crystal, symmetry, case, expt., theory, remark, result
TaP, I4_1md, "(100) biaxial strain, ε = -3%", -, DFT-r2SCAN, -, cell volume per atom 15.2 Å3/atom
TiTaRe3, Fmm2, -, -, DFT-r2SCAN, -, lattice parameter a 3.125 Å; b-axis length 4.520 Å; unit cell dimension c 21.89 Å; ρ 16.92 g/cc; average nearest-neighbor distance 2.672 Å; d_min(Ta–first shell) 2.726 Å
orthorhombic Al2W3O12, -, -, -, DFT-PBEsol, -, ΔEf -2.44 eV/atom
ZrAgF6, Fm-3m, -, -, DFT-r2SCAN, -, ΔEf -2.93 eV/atom
B2 RhAl, Pm-3m, "(001) biaxial strain, ε = -1.5%", -, DFT-r2SCAN, -, density of electronic states g(E) within roughly 0.2 eV on either side of the Fermi level 0.298 states/eV per atom; mean carrier speed at the Fermi energy 5.435 10⁵ m/s; elastic strain energy 6.871 meV atom⁻¹
Zn2HfZrN4, P2/m, -, -, DFT-HSE06, -, lowest zone-centre optic mode frequency (negative when imaginary) 55.39 1/cm
alpha-Si3N4, P31c, -, -, DFT-r2SCAN, -, hole conductivity effective mass (directional harmonic mean) 1.365 m_e
Cs2AuI3Br2, P-1, -, -, DFT-r2SCAN, -, ρ 4.651 g/cc; average nearest-neighbor distance 2.980 Å; lattice parameter a 7.356 Å; b-axis length 7.724 Å; unit cell dimension c 7.937 Å; mean distance between the cesium site and the 8 closest atoms 3.894 Å
Ti5Ni6Cu, Immm, -, -, MACE-MPA-0 (machine-learned potential), -, ΔEf -0.34 eV/atom
C12H12N2Te2, P-1, -, -, r2SCAN+D3(BJ), doubtful: the cell isn't fully relaxed, ΔEf -0.01 eV/atom
TaO2, I4_1/a, -, -, MACE-MPA-0 (machine-learned potential), -, maximum phonon frequency at Γ (simulation cell) 668.6 1/cm
Cu2ZnGeTe4, I-4, -, -, DFT-r2SCAN, -, ΔEf -0.24 eV/atom
GeSi4C, Imm2, +0.8% [010] uniaxial strain, -, DFT-r2SCAN, -, density of electronic states g(E) within roughly 0.2 eV on either side of the Fermi level 0.015 states/eV per atom; elastic strain energy 0.792 meV atom⁻¹; uniaxial stress σ (positive in tension) 1.821 GPa
Gd2AgZn, P4/mmm, -, -, SevenNet-0 (machine-learned potential), -, cell volume per atom 24.2 Å3/atom
Y3ScO6, R3, -0.8% [0001] uniaxial strain, -, revM11, -, theoretical lowest direct bandgap 11.55 eV
AgSbTe, Pnma, -, -, DFT (LDA), -, density of electronic states g(E) within roughly 0.4 eV on either side of the Fermi level 0.157 states/eV per atom
Pt3NiTe8, R-3m, -, -, r2SCAN+D3(BJ), -, cell volume per atom 26.2 Å3/atom
Ba2Ir2Al7In, P2/m, -, -, DFT (LDA), doubtful: it includes the strain energy of another functional's geometry, ΔEf -0.48 eV/atom
Ag2CaSiS4, Pmn21, -1.5% biaxial strain in the (001) plane, -, DFT-r2SCAN, -, median of the optical transition energies 6.338 eV; elastic strain energy 2.272 meV atom⁻¹; mean in-plane normal stress in the tension-positive convention -1.003 GPa
Cu2Sb-type MnAlGe, P4/nmm, -0.5% [100] uniaxial strain, "MnAlGe (P4/nmm): net moment 0.567 μB/atom (extrapolated to 0 K, by magnetisation measurements, on a single crystal)", DFT-r2SCAN, -, magnetic moment 0.79 Bohr magnetons per atom
ScAgGe2, P4/nmm, -, -, HSE03, -, cell volume per atom 18.2 Å3/atom
Au2AlGaO4, R-3m, -, -, PET-OMat-S (machine-learned potential), -, isotropic shear modulus μ (Hill approximation) 63.88 GPa; aggregate Young's modulus Y (VRH) 168.5 GPa; elastic tensor component C11 247.9 GPa; elastic tensor component C12 86.88 GPa; elastic tensor component C13 86.03 GPa; elastic tensor component C33 416.9 GPa
Ba2CoNiSb2, P-6m2, -, -, MACE-MPA-0 (machine-learned potential), -, ΔEf -0.48 eV/atom
Tl2Ga2SeTe3, Fmm2, -, -, optB88-vdW, -, average electron effective mass 0.37 m_e